First-principles data

YBCO (Ba2YCu3O7) was studied in r²SCAN+D4, where its formation energy per atom equals -2.1 eV atom⁻¹. Experimentally, it has a formation enthalpy of -2660 kJ/mol, or -2.12 eV/atom (solution calorimetry).